First-principles data

1. orthorhombic TiGeO4 (Pnc2): rigid-ion Morse (force field) cell volume per atom 10 Å³/atom
2. tetragonal Co2AlFe (P4/mmm): PW91 density of states within about 0.4 eV of the Fermi energy 0.506 states/eV per atom, DOS spin polarization near EF -0.90 %, largest local magnetic moment (spin contribution) 2.748 μB; vs experimental value: CoFe0.5Al0.5 (Pm-3m): ordered moment = 2.68 μB (film, 10 nm, for Fe, 300 K, XMCD sum rules)
3. orthorhombic RuNiSi2 (Pmn2_1), (010)-oriented surface, 5.5 Å slab: MACE-MPA-0 (machine-learned potential) specific surface energy 2.4 J m-2
4. orthorhombic tridymite (SiO2) (C2221), (110) surface, 13.1 Å film: PBE0@PBE calculated band gap Eg 4.7 eV; vs experimental value: bulk SiO2 (quartz, P3121): band gap = 9.0 eV (approximate)
5. rhombohedral Sb2Se2Te (R-3m), two-dimensional crystal, 1L: WC direction-averaged hole mass mh (harmonic mean) 0.690 m₀
6. CaMg2 (P63/mmc): SevenNet-0 (machine-learned potential) formation energy from the elements -0.1 eV atom⁻¹; vs experimental value: formation enthalpy = -39.4 kJ/mol (Laves phase, 298 K, acid solution calorimetry)
7. cubic Pt3Hg (Pm-3m), (111)-oriented surface, 6.9 Å slab: PET-MAD-S 1.6 (machine-learned potential) specific surface energy 1.2 J m-2
8. orthorhombic cadmium monoantimonide (CdSb) (Pbca), (001)-oriented surface, 17.1 Å slab: WC E_vac − E_CBM 4.0 eV
9. Ba2LaTaO6 (C2/m), (010) surface, 12.1 Å film: PBEsol specific surface energy 1.1 J m-2
10. trigonal NiCuAl (P3m1): PBE density of states within about 0.2 eV of the Fermi energy 0.551 states/eV per atom, average Fermi velocity 4.799 10⁵ m/s, VRH shear modulus G 51.87 GPa, Young's modulus (Voigt–Reuss–Hill average) 137.7 GPa, single-crystal elastic constant C11 203.1 GPa, single-crystal elastic constant C12 95.57 GPa
11. tetragonal HfSi5N8 (I-4), point defect V_{Si}[0] (site 1 of 2), 28 atoms/cell: HSE06@PBE (remark: doubtful) calculated max. energy gap near EF 1.354 eV
12. rhombohedral cadmium tin diphosphide (CdSnP2) (R3m), (11-20)-oriented surface, 4.2 Å slab: PBEsol ionization potential (IP) 5.5 eV
13. trigonal InGa4AlN6 (P3m1), point defect V_{Ga}[0] (site 4 of 4), 36 atoms/cell: PBEsol (remark: doubtful: the moment doesn't fit the electron count, so bands are partly filled on this k-mesh) net μ_spin per cell 2.125 μB, largest local magnetic moment (spin contribution) 0.540 μB
14. tetragonal MnCrFe8B4Si2 (I4/m): LDA (remark: doubtful: it includes the strain energy of another functional's geometry) formation energy from the elements -0.4 eV atom⁻¹
15. cubic Pt3Au (Pm-3m), (111)-oriented surface, 6.9 Å slab: EAM (force field) specific surface energy 1.7 J m-2
16. trigonal CaGaGeH (P3m1): PBE+D3 calculated band gap Eg 0.4 eV
17. Ti2PtPdSi2 (Pmn21), Ga substituting for Si (next to 1 Pd, 3 Pt and 5 Ti), 1 in 8: PBE a 3.815 Å, unit-cell parameter b 6.359 Å, unit-cell parameter c 7.456 Å, mean dopant–neighbour distance over the 9 closest atoms 2.639 Å, relative variation of the volume per atom 0.835 %
18. trigonal GaAlNAs (P3m1), (11-20)-oriented surface, 7.1 Å slab: PBEsol ⟨dNN⟩ 2.002 Å, film thickness (nucleus to nucleus) 6.644 Å, minimum interatomic distance 1.811 Å
19. tetragonal Zr2CN (P4/mmm): r2SCAN a 3.288 Å, unit-cell parameter c 4.645 Å
20. rhombohedral MgZnO2 (R-3m): PBEsol a 3.007 Å, unit-cell parameter c 14.62 Å, crystal density 5.295 g/cm^3, ⟨dNN⟩ 2.111 Å, average bond length from Mg to its 6 closest atoms 2.101 Å
21. rhombohedral In2GaAlS6 (R3): r2SCAN direction-averaged hole mass mh (harmonic mean) 0.672 m₀, mixing energy relative to Ga3AlS6 and In3AlS6 in the R3 structure 15.55 meV atom⁻¹
22. rhombohedral sodium bismuth disulfide (NaBiS2) (R-3m), (11-20)-oriented surface, 8.1 Å slab: r2SCAN ⟨dNN⟩ 2.619 Å, film thickness (nucleus to nucleus) 6.052 Å, minimum interatomic distance 2.559 Å
23. tetragonal CdHfAs2O8 (I-4m2), (100)-oriented surface, 3.4 Å slab: PBEsol ⟨dNN⟩ 1.802 Å, film thickness (nucleus to nucleus) 2.727 Å, minimum interatomic distance 1.687 Å
24. Cs2SiF6 (Fm-3m), (110) surface, 12.5 Å film: HSE06@PBE calculated band gap Eg 8.6 eV